Simulation summary

Task: estimate the DFT-PBEsol result for CuAuAl₂Te₄ [I4̄] (at 2 GPa).
Answer: hole mass (harmonic mean over directions) 0.244 m_e

Task: estimate the DFT-PBEsol result for CaIn₂GeO₆ [R3] (R3 order with 60% unlike pairs) (remark: doubtful).
Answer: hole mass (harmonic mean over directions) 3.776 m_e

Q: What does DFT-r2SCAN give for ordered SnSe₀.₇₅Te₀.₂₅ [Cmmm] (-2.4% biaxial strain in the (010) plane)?
A: The longest distance from Se to its first shell of neighbours is 3.066 Å and the strain normal to the (010) plane is 0.368 %.

Q: What does DFT-HSE06 give for WNb₅Al₂ [P4̄m2]?
A: The formation energy is -0.20 eV per atom.

Task: estimate the DFT-r2SCAN result for CaMnAs [P4/nmm] (at 4.5 GPa) (remark: doubtful).
Answer: elastic constant C44 47.39 GPa, Poisson's ratio (Hill average) 0.227, longitudinal speed of sound in a polycrystal 5.553 km/s, transverse speed of sound in a polycrystal 3.300 km/s and elastic Debye temperature 404.0 K

Task: estimate the HSE06+D3 result for C₄H₆N₂Se₃ [P2₁/c].
Answer: computed smallest direct gap 3.266 eV and hole mass (harmonic mean over directions) 4.564 m_e

Q: What does DFT (LDA) give for W2MoSiC4 [P3m1] (P3m1 order with 10% unlike pairs) (remark: doubtful: it includes the strain energy of another functional's geometry)?
A: The formation energy is 0.36 eV per atom.

Q: What does DFT-r2SCAN give for C₁₃H₁₁Br₂N₂Sb [Cm] (at 4 GPa) (remark: doubtful: two programs disagree under PBEsol)?
A: The lattice constant b is 16.30 Å and the change in volume is -21.46 %.
In experiments on C13H11Br2N2Sb (Cm), a = 7.781, b = 16.546, c = 5.573 Å (single crystal, 120 K, single-crystal X-ray diffraction, on the paper's own axes).

Q: What does DFT-PBEsol give for MnB4 [Immm]?
A: The magnetic moment is 0.11 μB per atom.

Q: What does DFT-r2SCAN give for Ag₃Ge [P6₃/mmc]?
A: The density is 9.472 g/cm³, the mean distance to the nearest neighbour is 2.884 Å, the lattice constant a is 5.855 Å, the lattice constant c is 4.680 Å and the mean distance from the Ag site to its 12 nearest neighbours is 2.907 Å.

Task: estimate the HSE06+D3 result for In4Ga2Se5S [P3m1].
Answer: volume 27.7 Å³ per atom

Task: estimate the GAM result for KOsBr₆ [R3̄m] (at 1 GPa).
Answer: largest spin moment on one atom 1.935 μB

Task: estimate the v2-sregTM result for Ca4HfZr3S12 [Pm].
Answer: electron effective mass 0.58 electron masses

Task: estimate the DFT-r2SCAN result for Zr₈SiC₃ [R3̄m] (at 12 GPa).
Answer: volume 17.2 Å³ per atom

Q: What does EAM (force field) give for Co₄Pd₄Ni [I4/mmm]?
A: The shear modulus (Hill average) is 57.17 GPa, the Young's modulus (Hill average) is 155.2 GPa, the elastic constant C11 is 276.2 GPa, the elastic constant C12 is 110.4 GPa, the elastic constant C13 is 161.3 GPa and the elastic constant C33 is 214.8 GPa.

Task: estimate the rev-vdW-DF2 result for Sb₈S₉ [R3̄m] (-1.6% uniaxial strain along [1-100]).
Answer: energy relative to the unstrained cell 1.358 meV/atom and uniaxial stress, positive in tension -1.053 GPa